Calculated properties

ζ-divanadium pentoxide; r2SCAN; lattice constant a: 15.45 Å; b: 3.565 Å; c-axis lattice parameter: 10.15 Å
2H-carborundum, substitutional Rh on the Si site (Rh_{Si}), 1 of 36 replaced; r2SCAN; lattice constant a: 3.085 Å; c-axis lattice parameter: 5.053 Å; average bond length at the dopant site (4 nearest neighbors): 2.018 Å; volume change per atom: 0.731 %
dialuminum trisulfide (I41md), substitutional Sb on the S site (Sb_{S}) (3-fold site), 1 of 24 replaced; r2SCAN; lattice constant a: 6.777 Å; c-axis lattice parameter: 10.78 Å; average bond length at the dopant site (3 nearest neighbors): 2.614 Å; volume change per atom: 2.882 %
Ca2MnGaO5 (Cm); r2SCAN; lattice constant a: 7.685 Å; b: 14.88 Å; c-axis lattice parameter: 5.314 Å
K2FeNiCl6 (C2); PBEsol (remark: doubtful); lattice constant a: 11.70 Å
Hf4AuGeN2 (P-6m2); r2SCAN; lattice constant a: 3.240 Å; c-axis lattice parameter: 13.64 Å
HfNb2Ti3C6 (C2/m); r2SCAN; lattice constant a: 5.442 Å; b: 9.419 Å; c-axis lattice parameter: 5.417 Å
Ga12Al4AsN13P2 (P3m1), middle dopant pair; r2SCAN; lattice constant a: 6.582 Å; c-axis lattice parameter: 21.68 Å; minimum As–As separation: 4.597 Å
ScV3Ru4 (P4/mmm), Mn substituting for V (site 2 of 3), 1 in 12; r2SCAN; lattice constant a: 4.284 Å; c-axis lattice parameter: 6.129 Å; average bond length at the dopant site (8 nearest neighbors): 2.739 Å; volume change per atom: 0.807 %
K5CoSeO2 (P4/mmm), substitutional Sb on the Se site (Sb_{Se}), 1 of 4 replaced; r2SCAN; lattice constant a: 5.355 Å; c-axis lattice parameter: 8.802 Å; average bond length at the dopant site (12 nearest neighbors): 3.612 Å; volume change per atom: 3.109 %
Na2InBiI6 (R3), substitutional As on the Bi site (As_{Bi}), 1 of 4 replaced; r2SCAN; lattice constant a: 8.021 Å; c-axis lattice parameter: 22.24 Å; average bond length at the dopant site (6 nearest neighbors): 2.915 Å; volume change per atom: -1.777 %
CsAgF3 (I4/mcm); r2SCAN (remark: doubtful); lattice constant a: 6.327 Å [lab value: a = 6.489, c = 8.52 Å (diffraction)]
AgIn5 (I4/mcm), Sn substituting for In (9-fold site), 1 in 20; r2SCAN; lattice constant a: 7.179 Å; c-axis lattice parameter: 11.66 Å; average bond length at the dopant site (9 nearest neighbors): 3.199 Å; volume change per atom: -0.035 %
YSi3 (I4/mmm); r2SCAN; lattice constant a: 7.215 Å; c-axis lattice parameter: 10.86 Å
delafossite silver gallate (R-3m), substitutional Se on the Ag site (Se_{Ag}), 1 of 7 replaced; r2SCAN; lattice constant a: 2.980 Å; c-axis lattice parameter: 18.69 Å; average bond length at the dopant site (2 nearest neighbors): 2.080 Å; volume change per atom: 0.112 %
K3BAs2 (C2/c); HSE06; lattice constant a: 9.723 Å; b: 9.127 Å; c-axis lattice parameter: 9.136 Å; mass density: 2.437 g/cm3; mean NN distance: 2.523 Å; lattice parameter β (conventional cell): 110.9 deg [lab value: density = 2.464 g/cm³ (monoclinic, calculated from X-ray cell)]
YAl3C3 (P63/mmc), substitutional Cd on the Al site (Cd_{Al}) (3-fold site), 1 of 24 replaced; r2SCAN; lattice constant a: 3.442 Å; c-axis lattice parameter: 17.27 Å; average bond length at the dopant site (3 nearest neighbors): 2.152 Å; volume change per atom: 1.423 %
Hf3ZrC4 (P4/mmm); r2SCAN; lattice constant a: 3.295 Å; c-axis lattice parameter: 9.314 Å
CuHg2AlSe4 (I-4), substitutional Ga on the Al site (Ga_{Al}), 1 of 4 replaced; r2SCAN; lattice constant a: 5.922 Å; c-axis lattice parameter: 11.53 Å; average bond length at the dopant site (4 nearest neighbors): 2.432 Å; volume change per atom: 0.170 %
Mo3Ru (Pm-3n), Co substituting for Ru, 12.5% Co; r2SCAN; lattice constant a: 4.948 Å; average bond length at the dopant site (12 nearest neighbors): 2.733 Å; volume change per atom: -0.518 %
HgZnSTe (P-4m2); r2SCAN; lattice constant a: 4.235 Å; c-axis lattice parameter: 12.07 Å
Ga4TeS3 (Cm); HSE06+D3; lattice constant a: 16.82 Å; b: 3.733 Å; c-axis lattice parameter: 6.420 Å; mass density: 4.176 g/cm3; mean NN distance: 2.380 Å; lattice parameter β (conventional cell): 97.27 deg
Sc10Sb3Te3 (P-62m); r2SCAN; lattice constant a: 8.486 Å; c-axis lattice parameter: 5.844 Å
Hf3Zr4TaN8 (R-3m); r2SCAN; lattice constant a: 6.407 Å; c-axis lattice parameter: 15.78 Å